First-principles data

Calculations on Sr₂Au (#58) (ε_biax = -1.2% in the (010) plane) with r2SCAN yield a lowest zone-center optical phonon frequency (negative if imaginary) of 41.03 cm-1.
Calculations on Cd₂Al₂S₂Se₃ (#164) (at the lattice parameters of Mg₂Al₂S₂Se₃) with rVV10 yield a lowest zone-center optical phonon frequency (negative if imaginary) of 37.41 cm-1.
Calculations on SnGe₈Si₃ (#25) with PET-MAD-S 1.6 (machine-learned potential) yield a lowest zone-center optical phonon frequency (negative if imaginary) of 48.73 cm-1.
Calculations on LiMgCuSn (#216) with LDA yield a lowest zone-center optical phonon frequency (negative if imaginary) of 133.8 cm-1.
With r2SCAN, we obtain for Mg₃N₂ (#194) a lowest zone-center optical phonon frequency (negative if imaginary) of 143.3 cm-1, a ⟨ε∞⟩ of 4.941 and a directionally averaged long-wavelength refractive index of 2.223. In the lab, Mg3N2 (Ia-3) shows a refractive index of 2.3 (film, at 886 nm, spectroscopic ellipsometry).
Calculations on InAl₄Sb₄As (#8) with PET-MAD-S 1.6+D3(BJ) (machine-learned potential) yield a lowest zone-center optical phonon frequency (negative if imaginary) of 41.33 cm-1.
Calculations on NaLiHfF₆ (#149) with r2SCAN yield a lowest zone-center optical phonon frequency (negative if imaginary) of 112.5 cm-1, a ⟨ε∞⟩ of 2.110, a directionally averaged long-wavelength refractive index of 1.452 and a birefringence n∥ − n⊥ relative to the optic axis of 0.007.
Calculations on Si₂CN₄ (#41) (ε_biax = -0.5% in the (001) plane) with r2SCAN yield a lowest zone-center optical phonon frequency (negative if imaginary) of 88.73 cm-1, a ⟨ε∞⟩ of 3.342 and a directionally averaged long-wavelength refractive index of 1.828.
Calculations on SrPt2As2 (I4/mmm) with PBEsol yield a lowest zone-center optical phonon frequency (negative if imaginary) of 81.50 cm-1, a ρab (phonon-limited, 300 K) of 21.09 μΩ cm, a c-axis resistivity due to electron-phonon scattering at room temperature of 42.75 μΩ cm, a λe-ph of 0.518 and an average distance an electron travels between collisions at room temperature of 6.745 nm.
Calculations on MnCuZn₆ (#123) (ε_biax = -1% in the (001) plane) with PBEsol (remark: doubtful: it relaxed to a cell whose proportions differ from the given one's by over 8%) yield a lowest zone-center optical phonon frequency (negative if imaginary) of 111.3 cm-1.
With PBEsol, we obtain for MgPbF6 (Fm-3m) a lowest zone-center optical phonon frequency (negative if imaginary) of -54.18 cm-1, a ⟨ε∞⟩ of 2.172, a directionally averaged long-wavelength refractive index of 1.474 and a birefringence n∥ − n⊥ relative to the optic axis of 0.000.
With HSE06, we obtain for TiNbAl4 (F-43m) (on the lattice of LuNbAl4) a lowest zone-center optical phonon frequency (negative if imaginary) of 91.39 cm-1.